- MnV3Se8 [#164]: HSE06 net moment 0.55 μB/atom
- iron dinitride [#58], using the RuN2 cell parameters: r2SCAN net moment 0.81 μB/atom
- V2AlZn5 [#21]: BLYP net moment 0.58 μB/atom
- NbVCN [P-6m2]: MN15-L net moment 0.28 μB/atom
- TmAgTe2 [P-421m]: HSE06 net moment 0.50 μB/atom
- CaMoAsO6 [#149]: LAK net moment 0.11 μB/atom
- L10 iron platinum, +3% [100] uniaxial strain, lateral dimensions fixed: PBEsol net moment 1.65 μB/atom; vs expt.: unstrained FePt (P4/mmm): net moment = 1.7 μB/atom
- Fe4SbAs [Imma]: LDA net moment 1.46 μB/atom
- DyTi2Co2 [#139]: PBEsol net moment 0.97 μB/atom
- NbCrC2 [#123]: HISS net moment 0.65 μB/atom
- Ti2V4CN5 [#156], using the Ti2W4CN5 cell parameters: HSE06 net moment 0.24 μB/atom
- CaVZnF6 [#149], using the SrVZnF6 cell parameters: r2SCAN net moment 0.33 μB/atom